Simulation summary

| Compound | Symmetry | System | Method | Remark | Result | lab value |
|---|---|---|---|---|---|---|
| L12 Ir3Zr | Pm-3m, no. 221 | on the lattice of ZrPt3 | r2SCAN+rVV10 | - | D(E) averaged from about 0.2 eV below to about 0.2 eV above EF 0.706 states/eV per atom; avg. Fermi velocity vF 4.919 10⁵ m/s | - |
| L12 Rh3Sc | - | - | PET-OMAD-S (machine-learned potential) | - | lowest q = 0 optical phonon frequency ν_opt (minus sign if imaginary) 155.4 cm^-1 | - |
| Sn2InPtBa | Imm2, no. 44 | -0.8% biaxial strain in the (001) plane | DFT (r2SCAN) | - | longest center-to-vertex distance in the In coordination polyhedron 2.715 Å; strain along the (001) plane normal 0.763 % | - |
| HgCu2O3 | R-3m, no. 166 | - | DFT (r2SCAN) | - | cell volume per atom 11.5 Å³/atom | - |
| NbAlPb2O6 | Fm-3m, no. 225 | - | r2SCAN+rVV10 | - | orientationally averaged effective hole mass (harmonic average) 0.446 m_e | - |
| zirconium(IV) nitride | R-3m, no. 166 | +0.8% biaxial strain in the (0001) plane | DFT (PBEsol) | - | E_strain 2.109 meV per atom; average in-plane normal stress (+ tensile, − compressive) 3.546 GPa | - |
| Na4BrF3 | Pm-3m, no. 221 | - | PET-MAD-S 1.6 (machine-learned potential) | - | cell volume per atom 16.8 Å³/atom | - |
| magnesium orthosilicate | P-3m1, no. 164 | +3% biaxial strain in the (0001) plane | AM05 | - | calculated minimum direct band gap 4.610 eV | unstrained Mg2SiO4 (Pnma): optical gap 8.4 eV (optical absorption and reflectivity) |
| Ti2SSe3 | P-1, no. 2 | - | DFT-LDA | doubtful: it includes the strain energy of another functional's geometry | formation energy from the elements -1.19 eV atom⁻¹ | - |
| RhCu5 | P2/m | - | r2SCAN+D3(BJ)-ATM | - | cell volume per atom 11.8 Å³/atom | - |
| AlZnRh2 | Fm-3m, no. 225 | -1% uniaxial strain along [001] | hybrid DFT (HSE06) | - | lowest q = 0 optical phonon frequency ν_opt (minus sign if imaginary) 208.1 cm^-1 | - |
| ErTlTe2 | R-3m, no. 166 | - | DFT-LDA | not the ground state | D(E) averaged from about 0.2 eV below to about 0.2 eV above EF 4.467 states/eV per atom; avg. Fermi velocity vF 0.403 10⁵ m/s; spin polarization near EF -93.82 %; largest local spin magnetic moment μ_spin 2.522 μ_B | - |
| BaSe2S | P-421m, no. 113 | - | DFT (PBEsol) | doubtful | direction-averaged optical dielectric constant 7.997; static refractive index n(0) averaged over directions 2.828 | - |
| Y4PAsBiSb | P2/m | - | DFT (r2SCAN) | - | density 6.081 g/cc; mean nearest-neighbour (NN) spacing 2.946 Å; cell parameter a 7.313 Å; lattice constant b 4.219 Å; unit-cell edge length c 7.423 Å; conventional unit cell angle β 109.1 deg | - |
| IrLa6O12 | R-3, no. 148 | +0.8% uniaxial strain along [0001] | DFT (PBEsol) | - | lowest q = 0 optical phonon frequency ν_opt (minus sign if imaginary) 84.40 cm^-1 | - |
| TlTeS | P1, no. 1 | +2.25% biaxial strain in the (001) plane, other dimensions held | DFT (r2SCAN) | without LO-TO splitting | highest Γ-point phonon frequency 333 cm^-1 | - |
| Sc2NiSiO6 | R-3, no. 148 | - | SCAN | - | largest local spin magnetic moment μ_spin 1.677 μ_B | - |
| LaCu2Al | P63/mmc | - | PET-OMat-S (machine-learned potential) | - | cell volume per atom 19.8 Å³/atom | - |
| GaCu2Ag | P4/mmm, no. 123 | - | r2SCAN-L | - | formation energy from the elements 0.03 eV atom⁻¹ | - |
| Hf2PbSrO6 | Imm2, no. 44 | +2% uniaxial strain along [001] | HSE06+BSE | - | n(589 nm) with excitonic effects 2.394 | - |
| Sn3Pb5O12 | P1 | - | DFT (PBEsol) | doubtful | static k value 27.2 | - |
| Al2Cl2IBr3 | P1 | - | rVV10 | - | cell volume per atom 27.8 Å³/atom | - |
| Zn2HfO4 | C2/m | +1% biaxial strain in the (010) plane | DFT (r2SCAN) | without LO-TO splitting | highest Γ-point phonon frequency 725 cm^-1 | - |
| Lu2LiO3H | Immm, no. 71 | - | hybrid DFT (HSE06) | - | cell volume per atom 9.8 Å³/atom | - |
| Mg7S2Se2Te3 | C2/m | - | MACE-MPA-0 (machine-learned potential) | - | formation energy from the elements -1.07 eV atom⁻¹ | - |
| PbSnSi | P-3m1, no. 164 | on the lattice of SnGeSi | HSEsol+SOC | - | D(E) averaged from about 0.2 eV below to about 0.2 eV above EF 0.250 states/eV per atom | - |
| VHfGe2 | Imm2, no. 44 | - | r2SCAN+SOC | - | calculated bandgap 0.00 eV | - |
| AgPtY2 | Amm2, no. 38 | - | HSEsol | - | transverse wave speed cT in a polycrystalline solid 1.807 km s⁻¹; elastic Debye temperature θD 213.9 K | - |
| Nd3PbN | Pm-3m | - | DFT (PBEsol) | - | cell parameter a 4.897 Å; density 9.245 g/cc; mean nearest-neighbour (NN) spacing 2.651 Å | a = 5.067 Å (cubic antiperovskite) |
| Ga2Zn3 | P-3m1, no. 164 | - | DFT (r2SCAN) | - | D(E) averaged from about 0.2 eV below to about 0.2 eV above EF 0.299 states/eV per atom | - |
| PbB2SnO6 | R-3 | +3% uniaxial strain along [0001] | DFT (r2SCAN) | - | calculated bandgap 4.10 eV | - |
| Zn2BeMgSe4 | R3m, no. 160 | - | LAK | doubtful: it includes the strain energy of another functional's geometry | formation energy from the elements -0.97 eV atom⁻¹ | - |